Benchmark for PbO (P4/nmm)

Static dielectric constant
- calculated, PBEsol: 15.8
- calculated, PBE: 14.5
- calculated, r2SCAN: 14.5
- calculated, PBE0: 13.7
- calculated, r²SCAN+D3: 15.5
- calculated, LDA: 16.1
- calculated, HSE06: 13.6
- calculated, r²SCANh: 14.1
- calculated, HSE06+D3: 16.3
- calculated, r²SCAN+D4: 15.5
- calculated, PBE+D3: 17.1
- calculated, revPBE+D3: 18.3
- calculated, r²SCAN0: 13.6
- calculated, r²SCAN+rVV10: 15.8
- expt.: 25.9 (tetragonal, 298 K)

Volume
- calculated, LDA: 18.8 Å³/atom
- calculated, r²SCAN0: 21.15 Å³/atom
- calculated, r2SCAN: 21.2 Å³/atom
- calculated, HSE06: 22.29 Å³/atom
- calculated, r²SCAN+D4: 20.32 Å³/atom
- calculated, r²SCAN+D3(BJ): 20.05 Å³/atom
- calculated, r²SCAN+D3: 20.11 Å³/atom
- calculated, PBE: 23.1 Å³/atom
- calculated, PBE+D3: 20.32 Å³/atom
- calculated, HSEsol: 20.21 Å³/atom
- calculated, PBE0: 22.13 Å³/atom
- calculated, PBEsol: 20.23 Å³/atom
- calculated, revPBE+D3: 19.94 Å³/atom
- calculated, r²SCAN+U: 21.2 Å³/atom
- expt.: 19.83 Å³/atom (295 K, diffraction)

Formation energy
- calculated, revPBE+D3: -1.051 eV/atom
- calculated, r²SCANh: -1.224 eV/atom
- calculated, PBE: -1.095 eV/atom
- calculated, HSEsol: -1.08 eV/atom
- calculated, r²SCAN+D3: -1.26 eV/atom
- calculated, r²SCAN, corrected for spin-orbit coupling: -1.129 eV/atom
- calculated, LDA: -1.289 eV/atom
- calculated, r²SCAN+D4: -1.272 eV/atom
- calculated, r²SCAN+U: -1.322 eV/atom
- calculated, PBEsol: -1.113 eV/atom
- calculated, r2SCAN: -1.248 eV/atom
- calculated, HSE06+D3: -1.053 eV/atom
- calculated, HSE06: -1.051 eV/atom
- calculated, PBE0: -1.08 eV/atom
- expt.: -217.3 kJ/mol, or -1.126 eV/atom (formation enthalpy, litharge, 298 K)

Density
- calculated, HSE06+D3: 9 g/cm³
- calculated, r²SCAN+U: 8.74 g/cm³
- calculated, PBE: 8.02 g/cm³
- calculated, r²SCANh: 8.74 g/cm³
- calculated, rVV10: 8.916 g/cm³
- calculated, HSE06: 8.3 g/cm³
- calculated, r²SCAN+rVV10: 10.05 g/cm³
- calculated, r2SCAN: 8.74 g/cm³
- calculated, rev-vdW-DF2: 8.95 g/cm³
- expt.: 9.35 g/cm³ (litharge (tetragonal))

Direct gap
- calculated, r2SCAN: 2.53 eV
- calculated, PBEsol: 2.02 eV
- calculated, rVV10: 1.99 eV
- calculated, PBE0: 3.50 eV
- calculated, r²SCANh: 3.07 eV
- calculated, HSE06: 2.97 eV
- calculated, PBE+D3: 2.18 eV
- calculated, HSE06, corrected for spin-orbit coupling: 2.71 eV
- calculated, r²SCAN+D4: 2.68 eV
- calculated, r²SCAN+U: 2.53 eV
- calculated, LDA: 2.03 eV
- calculated, r²SCAN+D3: 2.71 eV
- calculated, PBE: 1.91 eV
- calculated, r²SCAN, corrected for spin-orbit coupling: 2.38 eV
- expt.: 2.84 eV (smallest direct gap, 300 K, optical absorption)

Band gap
- calculated, HSE06: 2.23 eV
- calculated, GW (G0W0@PBEsol): 1.90 eV
- calculated, HSE06+D3: 1.76 eV
- calculated, LDA: 1.25 eV
- calculated, r2SCAN: 1.84 eV
- calculated, PBE: 1.82 eV
- calculated, r²SCAN+rVV10: 1.54 eV
- calculated, PBE0: 3.22 eV
- calculated, r²SCAN, corrected for spin-orbit coupling: 1.79 eV
- calculated, PBEsol: 1.24 eV
- calculated, LDA+U: 1.23 eV
- calculated, mBJ: 2.35 eV
- calculated, rev-vdW-DF2: 1.36 eV
- calculated, r²SCAN+D3(BJ): 1.56 eV
- expt.: 1.92 eV (α-PbO litharge, tetragonal)

Cohesive energy
- calculated, PBE: 4.13 eV/atom
- calculated, r2SCAN: 4.08 eV/atom
- calculated, AFQMC on cohesion (with the RPA's size correction): 4.286 eV/atom
- calculated, r²SCAN+rVV10: 4.25 eV/atom
- calculated, diffusion Monte Carlo on cohesion (with LDA's fixed nodes): 4.17 eV/atom
- expt.: 3.4214 eV per atom (red, 0 K)

Lattice constant c
- calculated, r²SCAN0: 5.445 Å
- calculated, PBE: 5.616 Å
- calculated, r²SCANh: 5.381 Å
- calculated, PBEsol: 5.088 Å
- calculated, HSE06+D3: 4.899 Å
- calculated, HSE06: 5.628 Å
- calculated, rVV10: 4.992 Å
- calculated, LDA: 4.891 Å
- calculated, r²SCAN+D4: 5.121 Å
- calculated, r²SCAN+D3: 5.075 Å
- calculated, HSEsol: 5.22 Å
- calculated, r2SCAN: 5.333 Å
- calculated, PBE+D3: 4.994 Å
- calculated, PBE0: 5.594 Å
- expt.: 5.026 Å (300 K, diffraction)
- expt.: 5.023 Å (red tetragonal)
- expt.: 5.025 Å (tetragonal)
- expt.: 4.988 Å (red PbO)

Lattice constant a
- calculated, PBE0: 3.978 Å
- calculated, LDA: 3.944 Å
- calculated, HSE06+D3: 3.951 Å
- calculated, PBE: 4.056 Å
- calculated, r2SCAN: 3.987 Å
- calculated, HSEsol: 3.935 Å
- calculated, rVV10: 4.081 Å
- calculated, PBE+D3: 4.035 Å
- calculated, PBEsol: 3.987 Å
- calculated, r²SCAN+rVV10: 3.483 Å
- calculated, revPBE+D3: 4.049 Å
- calculated, HSE06: 3.98 Å
- calculated, r²SCANh: 3.968 Å
- calculated, r²SCAN0: 3.942 Å
- expt.: 3.96 Å (red, PH4I type (B10))
- expt.: 3.947 Å (litharge (red, α, B10 type))
- expt.: 3.974 Å (litharge)
- expt.: 3.976 Å (tetragonal)

Bulk modulus
- calculated, r²SCAN+rVV10: 40.76 GPa
- calculated, LDA: 43.3 GPa
- calculated, rev-vdW-DF2: 35.6 GPa
- calculated, r2SCAN: 24 GPa
- calculated, rVV10: 32.24 GPa
- expt.: 23.1 GPa (powder, high-pressure X-ray diffraction)